Calculated properties

Li2PdCl6 (space group C2, monoclinic), (1 0 0) slab | HSE06, with the vacuum from r2SCAN+rVV10 | ionisation potential at the HSE06 level 8.69 eV | E_vac − EC (HSE06) 6.23 eV
ZnTe, (1 1 0) slab | HSE06, with the vacuum from r2SCAN+rVV10 | ionisation potential at the HSE06 level 5.63 eV | E_vac − EC (HSE06) 3.31 eV; vs observed: ionisation energy 5.76 eV ((110) face); ZnTe (F-43m): electron affinity 3.5 eV (300 K)
Cs2Ba2Mg3(CO3)6 (space group R-3, rhombohedral), (0001) slab | HSE06, with the vacuum from r2SCAN+rVV10 | ionisation potential at the HSE06 level 3.40 eV | HSE06 electron affinity of the most stable surface -2.12 eV
HgThV2O8 (space group I-4m2, tetragonal), (1 0 0) slab | HSE06, with the vacuum from r2SCAN+rVV10 | ionisation potential at the HSE06 level 8.53 eV | E_vac − EC (HSE06) 4.34 eV